Simulation summary

ordered In0.5Al0.5P0.75As0.25 [R3m, No. 160] / DFT (r2SCAN) / mean atomic volume: 23.6 Å3/atom
ordered In0.75Ga0.25Se [P3m1, No. 156], -2% biaxial strain in the (0001) plane / PET-OMAD-S+D3(BJ) (machine-learned potential) / mean atomic volume: 25.6 Å3/atom
Ge2SiC [R3m, No. 160] / DFT (PBE) / mean atomic volume: 16.3 Å3/atom
Sc2In [P63/mmc, No. 194], -2.4% biaxial strain in the (10-10) plane / WC / mean atomic volume: 21.8 Å3/atom
TiSnTe4 [P2/m, No. 10], at 4 GPa / DFT (LDA) / mean atomic volume: 26.2 Å3/atom
Ruddlesden–Popper Sr3Co2O5Cl2, -2% biaxial strain in the (001) plane / DFT (PBEsol) / mean atomic volume: 14.4 Å3/atom; vs measured: unstrained Sr3Co2O5Cl2 (I4/mmm): volume 15.06 Å³/atom (diffraction)
Sr4SSe3 [R-3m], +1% uniaxial strain along [11-20] / DFT (PBE) / mean atomic volume: 30.5 Å3/atom
27R-SiC, +2% uniaxial strain along [1-100] / MACE-MPA-0 (machine-learned potential) / mean atomic volume: 10.7 Å3/atom; vs measured: unstrained SiC (27-layer polytype, R3m): volume 10.34 Å³/atom (diffraction)
CuBiF4 [R-3m], at 10 GPa / DFT (PBE) / mean atomic volume: 13.1 Å3/atom
Cu2NF [P-4m2, No. 115], at 5 GPa / r²SCAN+rVV10 / mean atomic volume: 11.0 Å3/atom
HfTiS4 [P-3m1], +1% biaxial strain in the (0001) plane / PET-OMat-S+D3(BJ) (machine-learned potential) / mean atomic volume: 20.3 Å3/atom
Nd2Cr12AsP6 [Pm, No. 6] / DFT (PBE) / mean atomic volume: 14.1 Å3/atom